Computed values

Within PBEsol, cubic AlLaO₆SrTi (space group No. 216) is found to have a bulk modulus of 195 GPa.
As measured, unstrained Co (P63/mmc) has an ordered moment of 1.71 μB (powder, for Co). Within PBE, hcp Co (space group P63/mmc) (-3% biaxial strain in the (0001) plane) is found to have a density of states within about 0.2 eV of the Fermi level of 0.918 states/eV per atom, a mean Fermi velocity of 3.428 10⁵ m/s, a spin polarisation near the Fermi level of -66.74 %, a largest spin moment on one atom of 1.580 μB, an energy relative to the unstrained cell of 32.81 meV/atom and a mean in-plane stress, positive in tension of -16.98 GPa.